Simulation summary

crystal; space group; case; functional; remark; result; expt.
Ca2AuC; Cmcm; -; PET-MAD-S 1.6 (machine-learned potential); -; B0 56 GPa; -
monoclinic Ta-Pd compound TaPd₇; C2/m; -; GGA-PBEsol; -; "reflectance R at λ = 589 nm 64.96 %; real refractive index (589 nm) 3.441; real refractive index (193 nm) 0.987; optical constant k at λ = 193 nm 1.886"; -
trigonal magnesium mercury cadmium telluride (Mg₂HgCdTe₄); P3m1; -; GGA-PBEsol; -; "isotropic shear modulus μ (Hill approximation) 12.16 GPa; Hill-averaged Young's modulus 33.01 GPa; elastic stiffness c11 56.88 GPa; elastic stiffness c12 33.26 GPa; elastic stiffness c13 26.39 GPa"; -
orthorhombic Mn-Fe-V-Al compound Mn₃FeV₂Al₂; Fmmm; -; r²SCAN; doubtful; lowest ω_opt(Γ) (< 0 if imaginary) 110.0 1/cm; -
orthorhombic Li-Pt-Ga compound Li₂Pt₂Ga; Immm; -; PET-MAD-S 1.6 (machine-learned potential); without LO-TO splitting; ω_max(Γ) 419 1/cm; -
tetragonal copper nickel antimonide (CuNi₅Sb₂); I4/mmm; -; LDA; -; mean density of states in a window of roughly ±0.2 eV centred on EF 0.925 states/eV per atom; -
tetragonal scandium tantalum phosphide (ScTaP₂); P4/mmm; -; HSE; -; "mean density of states in a window of roughly ±0.2 eV centred on EF 0.367 states/eV per atom; ⟨vF⟩ 9.106 10⁵ m/s"; -
rhombohedral Cu-Au-Sn compound CuAuSn₆; R-3; -; SevenNet-l3i5 (machine-learned potential); -; cell volume per atom 25.4 Å^3/atom; -
monoclinic Mg₄Hg₂SeTe₅; Cm; -; MACE-MPA-0 (machine-learned potential); -; lowest ω_opt(Γ) (< 0 if imaginary) 24.49 1/cm; -
LaPd3Ge; Imma; -; vdW-DF-cx; -; computed band gap Eg 0.00 eV; -
orthorhombic Ag₂CdSnSSe₃; Aem2; -; r²SCAN; -; cell volume per atom 27.3 Å^3/atom; -
trigonal thallium ruthenium chromium oxide (TlRuCrO₆); P312; -; SevenNet-0 (machine-learned potential); -; lowest ω_opt(Γ) (< 0 if imaginary) 57.68 1/cm; -
rhombohedral scandium indium sulfide (Sc₂InS); R3m; +1.12% shear strain between [0001] and [1-100]; GGA-PBEsol; -; "mean density of states in a window of roughly ±0.2 eV centred on EF 0.547 states/eV per atom; ⟨vF⟩ 3.601 10⁵ m/s; strain energy per atom 0.434 meV per atom; shearing stress 0.618 GPa"; -
trigonal InB₂P₂Sb; P3m1; on the lattice of GaB2P2Sb; r²SCAN; -; mean density of states in a window of roughly ±0.2 eV centred on EF 0.133 states/eV per atom; -
hexagonal Ta₁₂AlSi₅C₆; P-62m; -; r²SCAN; -; "density 12.07 g/cm³; mean nearest-neighbour (NN) spacing 2.304 angstrom; a 5.518 angstrom; unit-cell edge length c 12.58 angstrom; average distance from the Ta site to its 3 nearest neighbors 2.198 angstrom"; -
orthorhombic vanadium tungsten oxide (VW₃O₈); Immm; -1.2% uniaxial strain along [001]; r²SCAN; -; "distance from W to its farthest first-shell neighbor 2.082 angstrom; average strain perpendicular to the loading direction 0.271 %"; -
monoclinic Au-Cu-Ag-In compound AuCu₄Ag₂In₂; C2/m; -; HSE; -; computed band gap Eg 0.00 eV; -
Ti4Co3IrSb4; P-43m; -; HSE; -; "density 8.505 g/cm³; mean nearest-neighbour (NN) spacing 2.537 angstrom; a 5.892 angstrom; average distance from the Sb site to its 10 nearest neighbors 2.788 angstrom"; -
Cu4Cd2SiGeS8; Amm2; -; SevenNet-l3i5 (machine-learned potential); -; lowest ω_opt(Γ) (< 0 if imaginary) 49.80 1/cm; -
anatase TiO₂; I4₁/amd; -; DD-RSH-CAM; -; computed Eg^dir 4.950 eV; smallest direct gap = 3.5 eV (anatase)
tetragonal vanadium cobalt nickel silicide (V₂CoNiSi₂); P-4m2; +1% biaxial strain in the (001) plane, other dimensions held; mBEEF; doubtful; degree of spin polarisation around EF 92.31 %; -
monoclinic Se₂S; P2₁; -3.6% biaxial strain in the (001) plane, other dimensions held; GLLB-SC; -; harmonic mean of the directional hole effective masses 1.252 m_0; -
In4SbSe3; I4/mmm; -; PET-OMAD-S (machine-learned potential); -; lowest ω_opt(Γ) (< 0 if imaginary) 31.01 1/cm; -
rhombohedral zinc indium selenide (ZnIn₂Se₄); R3m; +1% biaxial strain in the (0001) plane; vdW-DF2; -; cell volume per atom 30.5 Å^3/atom; unstrained ZnIn2Se4 (I-4): volume = 26.60 Å³/atom (diffraction)
Sn5STe4; R3m; -; MGGAC; -; computed band gap Eg 0.00 eV; -
rhombohedral Sc-Ru-Zn compound Sc₃Ru₄Zn; R-3m; -; PET-OMat-S (machine-learned potential); -; ΔHf -0.33 eV per atom; -
orthorhombic magnesium cadmium oxide (MgCd₃O₄); Pmmm; +3% biaxial strain in the (001) plane, other dimensions held; GGA-PBEsol; doubtful: two programs disagree under PBEsol; strain energy per atom 20.13 meV per atom; -
Ba2Fe2Rh2As3P; C2; at 4.5 GPa; r²SCAN; -; "a 5.558 angstrom; b lattice parameter 12.46 angstrom; unit-cell edge length c 5.558 angstrom; density 7.319 g/cm³; mean nearest-neighbour (NN) spacing 2.490 angstrom; average distance from the Fe site to its 4 nearest neighbors 2.331 angstrom"; -
ZrB12; Fm-3m; +2% biaxial strain in the (001) plane; MACE-MPA-0 (machine-learned potential); -; cell volume per atom 8.0 Å^3/atom; unstrained ZrB12 (Fm-3m): volume = 7.81 Å³/atom (140 K, diffraction)
rhombohedral cobalt aluminum silicide (Co₄Al₃Si); R3; +5.4% shear strain between [1-100] and [0001]; HSE; -; computed band gap Eg 0.00 eV; -
tetragonal Ti-Fe-Cu compound Ti₄FeCu₃; P4/mmm; -; vdW-DF; -; net magnetic moment μ 0.25 Bohr magnetons per atom; -
cubic cadmium oxide (CdO); Fm-3m; -3% uniaxial strain along [001]; HSE; -; cell volume per atom 13.1 Å^3/atom; unstrained CdO (Fm-3m): volume = 12.94 Å³/atom (diffraction)